DFT results

crystal, space group, case, functional, remark, result, experimental value
AgCuNiSn, R3m, -, DFT-r2SCAN, -, "near-Fermi-level density of states (DOS, window half-width ≈ 0.2 eV) 0.400 states/eV per atom", -
TaNb2C3, "P-6m2, #187", +1.2% biaxial strain in the (0001) plane, DFT-PBEsol, -, strain along the (0001) plane normal -0.342 %, -
W4Mo3, C2/m, "+1.5% uniaxial strain along [001], other dimensions held", PET-OMat-S (machine-learned potential), -, elastic strain energy 4.946 meV/atom; uniaxial stress σ (positive in tension) 6.489 GPa, -
Ta2TiMoS8, "Pmm2, #25", +0.5% biaxial strain in the (010) plane, optB88-vdW, -, cell volume per atom 19 Å^3/atom, -
MoRe, "Pm-3m, #221", -, DFT-PBE, -, "near-Fermi-level density of states (DOS, window half-width ≈ 0.2 eV) 0.990 states/eV per atom; average band velocity magnitude at E_F 6.000 10⁵ m/s; shear modulus (VRH average) 124.3 GPa; Hill-averaged Young's modulus 328.4 GPa; ΔE relative to Cmm2 -20.67 meV/atom; Hill-averaged Poisson ratio 0.322", -
TaWTe4, -, freestanding sheet, DFT-PBEsol, -, formation enthalpy -0.1 eV/atom, -
LaScAl2O6, "P4/mmm, #123", -, SevenNet-0 (machine-learned potential), -, formation enthalpy -3.1 eV/atom, -
platinum, -, -, SCAN, -, "near-Fermi-level density of states (DOS, window half-width ≈ 0.2 eV) 1.603 states/eV per atom; average band velocity magnitude at E_F 4.759 10⁵ m/s; shear modulus (VRH average) 32.78 GPa; Hill-averaged Young's modulus 94.81 GPa; C11 345.4 GPa; C12 269.6 GPa", "shear modulus 64 GPa (approximate, sample dependent), Young's modulus 168 GPa (293 K), C11 348.7 GPa (single crystal, 300 K, inelastic X-ray scattering), C12 250.7 GPa (fcc, 298 K)"
Mg2CdZn2O5, "R3m, #160", R3m order with 20% unlike pairs, DFT-PBE, -, ΔE relative to the R3m ordered structure (40% unlike pairs) -2.445 meV/atom, -
Bi2CrIrO6, "P4mm, #99", -, r²SCAN+rVV10, -, net magnetic moment μ 0.3 μB per atom, -
MgZnO2, "Pmn21, #31", at 5 GPa, DFT-PBEsol, -, low-frequency dielectric constant 7, -
B2NP, "R3m, #160", +1.6% biaxial strain in the (11-20) plane, DFT-PBEsol, without LO-TO splitting, top zone-centre optical mode 945 cm⁻¹, -
PbSi3CGe3, "Pmm2, #25", -, revTPSS, -, "near-Fermi-level density of states (DOS, window half-width ≈ 0.2 eV) 0.209 states/eV per atom", -
K3TaNb2O9, "Cm, #8", -2% biaxial strain in the (100) plane, MACE-MPA-0 (machine-learned potential), -, cell volume per atom 13 Å^3/atom, -
HgZnS2, "P63mc, #186", -, Stillinger-Weber (force field), -, "C44 23.24 GPa; Hill-averaged Poisson ratio 0.353; speed of sound (longitudinal, polycrystalline) 4.501 km s⁻¹; shear sound speed (polycrystalline) 2.144 km s⁻¹; θ_D from elastic constants 255.0 K", -
rock-salt sodium bromide, "Fm-3m, #225", -, DFT-PBEsol, without LO-TO splitting, top zone-centre optical mode 138 cm⁻¹, "NaBr (Fm-3m): highest zone-centre phonon 135 cm⁻¹ (film, far-infrared transmission)"
B2 ruthenium monosilicide, -, +3% biaxial strain in the (110) plane, PET-MAD-S 1.6 (machine-learned potential), -, elastic strain energy 26.69 meV/atom; ⟨σ_∥⟩ (tension positive) 10.86 GPa, -
CrGe2S3, "Immm, #71", -, r²SCAN+rVV10, -, calculated E_gap 0.0 eV, -
FeAl2B6, "C2/m, #12", -, MACE-MPA-0 (machine-learned potential), -, shear modulus (VRH average) 85.01 GPa; Hill-averaged Young's modulus 228.6 GPa, -
scandium, "P6/mmm, #191", -, DFT-PBE, -, "near-Fermi-level density of states (DOS, window half-width ≈ 0.4 eV) 1.818 states/eV per atom; shear modulus (VRH average) 27.32 GPa; Hill-averaged Young's modulus 70.14 GPa; ΔE vs. HCP 57.20 meV/atom; Hill-averaged Poisson ratio 0.284; speed of sound (longitudinal, polycrystalline) 5.449 km s⁻¹", "Sc (P63/mmc): shear modulus 29.1 GPa (CRC handbook value), longitudinal speed of sound 5.57 km/s; Sc (hcp, α, P63/mmc): Poisson's ratio 0.279 (298 K); Sc (α, P63/mmc): Young's modulus 74.4 GPa (300 K)"
Rb2KMnF7, "P4/mbm, #127", -, PBE+U, -, formation enthalpy -2.9 eV/atom, -
Li2TaNbO6, "C2, #5", -, DFT-PBEsol, -, cell volume per atom 12 Å^3/atom, -
Li3La, Fm-3m, -, DFT-PBE, -, cell volume per atom 26 Å^3/atom, -
MgLa2TiO6, "P4/mmm, #123", -, PW91, -, directionally averaged hole effective mass (harmonic mean) 0.949 mₑ, -
Cd2SSe, -, freestanding sheet, HSE03, -, calculated E_gap 0.8 eV, -
Li2TaTe2, "P-4m2, #115", -, PET-OMat-S (machine-learned potential), doubtful: it relaxed to a cell whose proportions differ from the given one's by over 8%; without LO-TO splitting, top zone-centre optical mode 355 cm⁻¹, -
BaCoOSe, "Cmcm, #63", -, SevenNet-l3i5 (machine-learned potential), -, shear modulus (VRH average) 20.17 GPa; Hill-averaged Young's modulus 51.77 GPa, -
HfZrCN, R3m, +2% biaxial strain in the (0001) plane, PET-OMAD-S (machine-learned potential), -, cell volume per atom 12 Å^3/atom, -
In3Ga2AlP6, "Cm, #8", +1% uniaxial strain along [100], DFT-PBEsol, -, directionally averaged hole effective mass (harmonic mean) 0.193 mₑ; elastic strain energy 0.834 meV/atom; uniaxial stress σ (positive in tension) 1.224 GPa, -
Ti2VWSi8, "C222, #21", -1% biaxial strain in the (001) plane, CHGNet 0.3.0 (machine-learned potential), -, elastic strain energy 1.729 meV/atom; ⟨σ_∥⟩ (tension positive) -2.200 GPa, -
perovskite KZnF3, Pm-3m, -, DFT-PBEsol, -, cell volume per atom 13 Å^3/atom, volume 13.29 Å³/atom (diffraction)
BiSbSe2Te, "R3m, #160", -, MACE-MPA-0+D3(BJ) (machine-learned potential), -, C44 19.33 GPa; Hill-averaged Poisson ratio 0.309, -